[r2SCAN] Al₃GaPAs₂Sb in P1, no. 1: V/N = 24 Å^3/atom
[SOGGA11] W₃SiO₈ in C222, no. 21: V/N = 11 Å^3/atom
[MACE-MPA-0 (machine-learned potential)] ThCr2Si2-type SmCo₂Si₂: V/N = 15 Å^3/atom
[r2SCAN] cubic CsPbBr3 in Pm-3m: V/N = 42 Å^3/atom; vs measured: volume 40.45 Å³/atom (diffraction)